Computed values

Crystal & Symmetry & System & Theory & Remark & Result & observed \\
\hline
Ta$_{4}$V$_{2}$Si$_{5}$ & C2/c & - & r2SCAN+SOC & - & near-Fermi-level density of states (DOS, window half-width ≈ 0.4 eV) 0.505 states/eV per atom & - \\
Y$_{2}$Pt$_{6}$P & R$\bar{3}$m & - & HSE06 hybrid DFT & - & near-Fermi-level density of states (DOS, window half-width ≈ 0.2 eV) 0.275 states/eV per atom & - \\
La3Ru2Cu4 & C2/m & (010) surface, 8.4 Å film & HSE06 hybrid DFT & doubtful: it includes the strain energy of another functional's geometry & E$_{surf}$ 0.8 J/m2 & - \\
RuCo$_{2}$Ag(11$\bar{2}$0) slab & P3m1 & 5.3 Å thick layer & r2SCAN+rVV10 & - & magnetization M 1.3 Bohr magnetons per atom & - \\
fcc Ir & Fm-3m & Ta substituting for Ir, 1 in 27 & r2SCAN meta-GGA & - & near-Fermi-level density of states (DOS, window half-width ≈ 0.4 eV) 0.822 states/eV per atom & - \\
LaVO$_{4}$ & P2$_{1}$/c & Lu$_{V}$, 1-in-4 replacement & DD-r2SCANH & - & computed largest eigenvalue gap in the neighborhood of the Fermi level 3.857 eV; computed energy separation between the highest filled and lowest empty states 3.857 eV; total spin magnetic moment of the cell 2 μB; largest on-site spin moment 0.812 μB & undoped LaVO4 (monoclinic monazite, P21/c): band gap 3.5 eV (powder) \\
Zr$_{3}$TiMo$_{2}$N$_{6}$(1 1 0) slab & C2/m & 8.9 Å thick layer & HSE06 hybrid DFT & - & work function Φ 2.4 eV & - \\
Pb$_{2}$RuBiO$_{6}$(0 0 1) slab & P2$_{1}$/c & 12.5 Å thick layer & HSE06 hybrid DFT & not the ground state & computed band gap 1.4 eV & - \\